1. V2HfTa2C5 (Imm2), (010) surface, 8.8 Å film: PBE surface formation energy 1.34 J/m^2
2. α-Bi: PBE+D3(BJ) (remark: doubtful) DOS within ~0.2 eV of E_F 0.046 states/eV per atom
3. β-Si3N4 (P6_3/m): PBEsol atomic volume 10.5 A^3/atom; vs experimental value: volume 10.39 Å³/atom (200 K, diffraction)
4. ordered TiSi0.5Ge1.5 (P2/c), (001) surface, 6.5 Å film: PBEsol WF 4.11 eV
5. L12 VPt3, (111) surface, 4.5 Å film: PBEsol surface formation energy 1.90 J/m^2
6. TiCoCuAl (P4mm), (110) surface, 4.0 Å film: r²SCAN+rVV10 WF 4.42 eV
7. VWN2 (Imm2), (100) surface, 5.6 Å film: BLYP DOS within ~0.2 eV of E_F 0.703 states/eV per atom
8. ordered MoS0.5Se1.5 (Cm), two-dimensional (2D) nanosheet, 2 layers: PBE+D3(BJ) hole conductivity effective mass (directional harmonic mean) 1.188 m0
9. NbW2Mo (Imm2), (010) surface, 9.1 Å film: rev-vdW-DF2 (remark: doubtful: it includes the strain energy of another functional's geometry) surface formation energy 3.18 J/m^2
10. TiTa2Si6 (C222), (001) surface, 19.7 Å film: vdW-DF2 (remark: doubtful: it includes the strain energy of another functional's geometry) surface formation energy 1.94 J/m^2
11. CsRbTeSe4 (Cm): MS2 (remark: doubtful) hole conductivity effective mass (directional harmonic mean) 0.786 m0
12. AgAu2 (Immm), (010) surface, 10.2 Å film: PBEsol surface formation energy 1.16 J/m^2
13. V2NbTa2C5 (Immm), (010) surface, 6.6 Å film: PBE surface formation energy 1.39 J/m^2
14. Hf5ZrCN5 (Cm): PET-MAD-S 1.6 (machine-learned potential) G_Hill 143.1 GPa, polycrystalline Young's modulus (Hill) 353.5 GPa, max. Γ phonon freq. (computed cell) 596.5 cm⁻¹, enthalpy of mixing ΔH_mix from the C2/m end members Hf6CN5 and Zr6CN5 -6.602 meV/atom, VRH Poisson's ratio 0.235, speed of sound (longitudinal, polycrystalline) 5.769 km/s
15. wurtzite CdTe (P6_3mc), (11-20) surface, 9.3 Å film: RPBE+D3 electron affinity χ 3.70 eV; vs experimental value: CdTe (cubic, F-43m): electron affinity 4.28 eV
16. CsKO (F-43m), neutral potassium-site vacancy (V_K), 48-atom cell: LDA (remark: doubtful) net spin magnetic moment per cell 0.225 Bohr magnetons, maximum local spin moment 0.011 Bohr magnetons
17. YNbO4 (P2_1): PBEsol m_e* 1.47 m0
18. ordered NaCl0.8Br0.2 (R-3m): PBEsol calculated energy gap 4.14 eV
19. AlTaN2O (Cc), (010) surface, 12.2 Å film: PBE ⟨d_NN⟩ 1.819 Å, film thickness measured between the outermost atomic centers 10.70 Å, smallest interatomic separation 1.734 Å
20. ordered In0.8Ga0.2As0.4Sb0.6 (Cm), neutral indium-site vacancy (V_In) (site 4 of 4), 30-atom cell, from the pure elements: optB88-vdW (remark: doubtful: it includes the strain energy of another functional's geometry) defect formation enthalpy ΔH_f 1.18 eV
21. CsKAgBiI4Br2 (I-4m2): HSE06@PBE calculated energy gap 1.47 eV
22. Bi3SbTe6 (Cm): HSE03 calculated energy gap 0.35 eV
23. FeB-type TiSi, (100) surface, 12.9 Å film: PBEsol ⟨d_NN⟩ 2.448 Å, film thickness measured between the outermost atomic centers 11.30 Å, smallest interatomic separation 2.365 Å
24. InAs (I-4m2), Cd substituting for In, under -1.5% of biaxial strain in the (001) plane, 6.25% Cd: PBEsol calculated energy gap between occupied and unoccupied states 0.000 eV